compound	space group	case	method	remark	top zone-centre optical mode [cm-1]	measured
PNbS4	I-4	-	PBEsol	without LO-TO splitting	435	-
wurtzite ZnSe	-	-	LDA	without LO-TO splitting	223	ZnSe (zinc blende, F-43m): highest zone-centre phonon = 205 cm⁻¹ (powder, 300 K, Raman scattering)
CsKTe	F-43m	-	LDA	without LO-TO splitting	92	-
Nb2MnFe	P4/mmm	-	PET-OMat-S (machine-learned potential)	without LO-TO splitting	261	-
Ge2PBr	-	two-dimensional (2D) nanosheet, +1% biaxial strain in its plane	PBEsol	without LO-TO splitting	372	-
2H-WSe2	P63/mmc	-	rev-vdW-DF2	without LO-TO splitting	300	highest zone-centre phonon = 310 cm⁻¹ (resonant Raman scattering)
YScN2	P4/mmm	-	PBE	without LO-TO splitting	512	-
VCoSi	F-43m	-	MACE-MPA-0 (machine-learned potential)	without LO-TO splitting	333	-
Ga2TeSe	R3m	-1% biaxial strain in the (0001) plane	MACE-MPA-0+D3(BJ) (machine-learned potential)	without LO-TO splitting	269	-
WMoO4	Cmmm	-	PET-OMAD-S (machine-learned potential)	without LO-TO splitting	757	-
Cd2HgS3	P3m1	+2% biaxial strain in the (0001) plane, other dimensions held	PBE	without LO-TO splitting	263	-
RbKBrI	P4/mmm	+2.4% biaxial strain in the (001) plane	PBE	without LO-TO splitting	97	-
KZnP	P63/mmc	-1% biaxial strain in the (0001) plane	r²SCAN	without LO-TO splitting	349	-
CsCl-type OsSi	-	-	PET-OMat-S (machine-learned potential)	without LO-TO splitting	222	-
RhPt2Te6	C2/m	-	PET-OMAD-S (machine-learned potential)	without LO-TO splitting	208	-
CdTe	-	+2% biaxial strain in the (111) plane, other dimensions held	PBE	without LO-TO splitting	124	unstrained CdTe (F-43m): highest zone-centre phonon = 141 cm⁻¹ (Raman scattering)
Ge3Si	C2/m	+1.6% biaxial strain in the (100) plane, other dimensions held	Tersoff (force field)	without LO-TO splitting	461	-
Cu2InAlO4	P-3m1	-	SevenNet-0 (machine-learned potential)	without LO-TO splitting	741	-
Ga2Ge2Te5	P-3m1	on the lattice of Sc2Ge2Te5	rVV10	without LO-TO splitting	162	-
BN	P-6m2	+0.5% uniaxial strain along [11-20]	rev-vdW-DF2	without LO-TO splitting	1338	unstrained BN (hexagonal, AA' stacking, P63/mmc): highest zone-centre phonon = 1366 cm⁻¹ (Raman spectroscopy)
KRbGe2O3	R-3m	-	LDA	without LO-TO splitting	733	-
fluorite-type PtAl2	Fm-3m	+2% biaxial strain in the (001) plane	MACE-MPA-0 (machine-learned potential)	without LO-TO splitting	295	-
Sr2CaGa3Sn3H3	R3	-	PET-OMat-S+D3(BJ) (machine-learned potential)	without LO-TO splitting	1242	-
GaN	-	+3% biaxial strain in the (11-20) plane, other dimensions held	PBE	without LO-TO splitting	603	unstrained GaN (P63mc): highest zone-centre phonon = 692 cm⁻¹ (300 K, inelastic x-ray scattering)